Simulation summary

tetragonal CoAgCuAl (space group No. 119), +2% biaxial strain in the (001) plane, other dimensions held / PET-OMat-S (machine-learned potential) / energy relative to the unstrained structure 9.198 meV per atom / direction-averaged in-plane stress σ_ip (positive for tension) 5.088 GPa
orthorhombic ordered Hf₀.₂₅Ti₀.₇₅Si₂ (space group No. 21), +2% biaxial strain in the (001) plane, other dimensions held / PBE / density of states within about 0.4 eV of the Fermi energy 0.356 states/eV per atom
monoclinic MgZnGe₂O₆ (space group No. 15) / r2SCAN / V/N 11.0 Å3/atom
Sb₂S₃, nanosheet, +4.8% uniaxial strain along a shortest lattice vector, other dimensions held / PBE / energy relative to the unstrained structure 13.88 meV per atom / 2D uniaxial stress σ (positive in tension) 3.398 N/m
ZB GaAs / r2SCAN+rVV10 (remark: without LO-TO splitting) / maximum zone-center phonon frequency (no LO-TO splitting) 269 1/cm; vs measured: highest zone-centre phonon 268.2 cm⁻¹ (far-infrared ellipsometry)
tetragonal MgScSe₂I (space group No. 119), at 4.5 GPa / LDA / lowest zone-centre optic mode frequency (negative when imaginary) -35.43 1/cm
SnSiGe2 (space group R3m), +1.6% biaxial strain in the (0001) plane / PBEsol / density of states within about 0.2 eV of the Fermi energy 0.053 states/eV per atom
trigonal InGaAlP₃ (space group No. 156) / r2SCAN+rVV10 (remark: doubtful: it includes the strain energy of another functional's geometry) / formation energy -0.49 eV/atom